First-principles data

## Fe2Ni3 (space group R-3m), -0.75% biaxial strain in the (0001) plane
MACE-MPA-0 (machine-learned potential) results
energy relative to the unstrained cell: 1.511 meV/atom
mean in-plane stress, positive in tension: -2.870 GPa

## In3GaN4 (space group Cm, No. 8)
LDA results
remark: doubtful: the gap is so narrow that the bands may be crossed or inverted
computed smallest direct gap: 0.122 eV

## Cu2InAlO4 (space group P-3m1), +3% biaxial strain in the (10-10) plane
r2SCAN results
computed smallest direct gap: 1.545 eV

## HfTiS6, 2D form
HSE06 results
remark: doubtful
ionization potential: 6.31 eV

## GaAlAs2 (space group P3m1, No. 156), at 0.5 GPa
GW (G0W0 from PBEsol) results
computed smallest direct gap: 1.319 eV

## TiMo2ReS8 (space group P3m1, No. 156), on the lattice of ZrMo2ReS8
r2SCAN results
remark: doubtful
density of states within about 0.4 eV of the Fermi level: 0.238 states/eV per atom
spin polarisation near the Fermi level: 36.17 %

## HfNb3O8 (space group Cm)
PET-OMat-S (machine-learned potential) results
remark: without LO-TO splitting
top optical phonon: 789 cm⁻¹

## HfTiSi2 (space group Pmc21, No. 26)
LDA results
longest distance from Hf to its first shell of neighbours: 2.862 Å

## NiAs-type nickel(II) selenide, -1% biaxial strain in the (11-20) plane
PBE results
computed band gap: 0.00 eV

## In2TeP (space group Imma, No. 74)
LDA results
density of states within about 0.2 eV of the Fermi level: 0.218 states/eV per atom

## P-gold monobromide, -0.8% biaxial strain in the (001) plane
SevenNet-0+D3(BJ) (machine-learned potential) results
energy relative to the unstrained cell: 0.413 meV/atom
mean in-plane stress, positive in tension: -0.317 GPa

## Bi2TaSbO8 (space group Cm), +0.75% biaxial strain in the (010) plane
PBEsol results
hole mass (harmonic mean over directions): 1.477 m_e
energy relative to the unstrained cell: 0.359 meV/atom
mean in-plane stress, positive in tension: 0.807 GPa

## manganese(II) telluride (space group Cmcm, No. 63), -2.4% uniaxial strain along [010]
PBEsol results
density of states within about 0.4 eV of the Fermi level: 0.723 states/eV per atom
largest spin moment on one atom: 3.434 μB
energy relative to the unstrained cell: 2.655 meV/atom
uniaxial stress, positive in tension: -1.518 GPa
expt.: unstrained MnTe (hexagonal NiAs type, P63/mmc): ordered moment = 4.8 μB (for Mn, neutron diffraction)

## γ-magnesium orthosilicate
r2SCAN results
computed band gap: 5.96 eV
expt.: Mg2SiO4 (forsterite, Pnma): band gap = 8.4 eV (single crystal)

## Ga2AlAs2Sb (space group Imm2, No. 44), +2.25% uniaxial strain along [100], other dimensions held
PBE0@PBE results
computed band gap: 1.52 eV

## TaWMoP3 (space group P3m1, No. 156)
PBEsol results
remark: doubtful: it includes the strain energy of another functional's geometry
energy of formation: -0.73 eV per atom

## MoW2S6, 2D form
HSE06@PBE results
ionization potential: 5.94 eV

## HgSnS3 (space group R-3, No. 148)
PBE+D3(BJ) results
mean electron mass: 0.09 electron masses

## TaSiCSn (space group Pmm2, No. 25)
PBEsol results
volume: 16.5 Å³ per atom

## Cd3BeSe4 (space group Cmmm, No. 65)
PBEsol results
energy of formation: -0.39 eV per atom

## InGaP2 (space group P-4m2, No. 115), on the lattice of InGaAs2
PW91 results
remark: without LO-TO splitting
top optical phonon: 282 cm⁻¹
expt.: unstrained InGaP2 (alloy, F-43m): highest zone-centre phonon = 372 cm⁻¹ (infrared transmission)

## V4CN3 (space group Pm-3m, No. 221)
SevenNet-l3i5 (machine-learned potential) results
shear modulus (Hill average): 67.42 GPa
Young's modulus (Hill average): 188.9 GPa
elastic constant C11: 560.0 GPa
elastic constant C12: 194.8 GPa
elastic constant C44: 29.36 GPa
Poisson's ratio (Hill average): 0.401

## 4H-elemental silver, started as P63/mmc
LDA results
volume: 16.3 Å³ per atom
expt.: volume = 18.04 Å³/atom (diffraction)

## zinc germanium arsenide (space group P-4m2, No. 115)
r2SCAN results
remark: doubtful
density of states within about 0.2 eV of the Fermi level: 0.028 states/eV per atom